{"compound": "AuCaGe", "space_group": "#187", "method": "PBEsol", "volume [A^3/atom]": 21, "experimental value": "AuCaGe (Pnma): volume = 20.76 Å³/atom (diffraction)"}
{"compound": "Cu2HgSSe3Si", "space_group": "#8", "method": "GAM", "volume [A^3/atom]": 24}
{"compound": "BiInO4", "space_group": "#63", "method": "SevenNet-0 (machine-learned potential)", "volume [A^3/atom]": 16}
{"compound": "wurtzite-derived MoN4Zn3", "system": "-3% biaxial strain in the (001) plane", "method": "vdW-DF-cx", "volume [A^3/atom]": 12, "experimental value": "unstrained MoN4Zn3 (Pmn21): volume = 12.33 Å³/atom (295 K, diffraction)"}
{"compound": "TlCu3SeS", "space_group": "C2/m", "method": "HISS", "volume [A^3/atom]": 20}
{"compound": "CdHgZn2Se4", "space_group": "R3m", "method": "PBEsol", "volume [A^3/atom]": 25}
{"compound": "TiNbMoZn", "space_group": "P4mm", "method": "PBEsol", "volume [A^3/atom]": 16}
{"compound": "PNO2F6", "space_group": "Cmmm", "system": "at 1.5 GPa", "method": "HSE06+D3", "volume [A^3/atom]": 11}
{"compound": "BiDy2Pt2Sb", "space_group": "#115", "method": "PBEsol", "volume [A^3/atom]": 24}
{"compound": "PtS3Se3Sn2", "space_group": "#8", "system": "at 3 GPa", "method": "LDA", "remark": "doubtful: it relaxed to a cell whose proportions differ from the given one's by over 8%", "volume [A^3/atom]": 20}
{"compound": "AgK2Sb", "space_group": "#63", "system": "-2.25% uniaxial strain along [100]", "method": "HSE06", "volume [A^3/atom]": 34, "experimental value": "unstrained AgK2Sb (C2221): volume = 33.97 Å³/atom (diffraction)"}
{"compound": "In2PbSn", "space_group": "#119", "system": "-1% uniaxial strain along [010]", "method": "r2SCAN+rVV10", "volume [A^3/atom]": 27}
{"compound": "AgCsRbSb", "space_group": "#40", "system": "-1.5% biaxial strain in the (001) plane", "method": "PET-OMAD-S (machine-learned potential)", "volume [A^3/atom]": 38}
{"compound": "LaSnY2", "space_group": "#123", "method": "r²SCAN", "volume [A^3/atom]": 31}
{"compound": "Cu2MoZr3", "space_group": "#123", "method": "r²SCAN", "volume [A^3/atom]": 18}
{"compound": "Cl6CsNb", "space_group": "#148", "system": "at 2 GPa", "method": "r2SCAN-L", "volume [A^3/atom]": 26}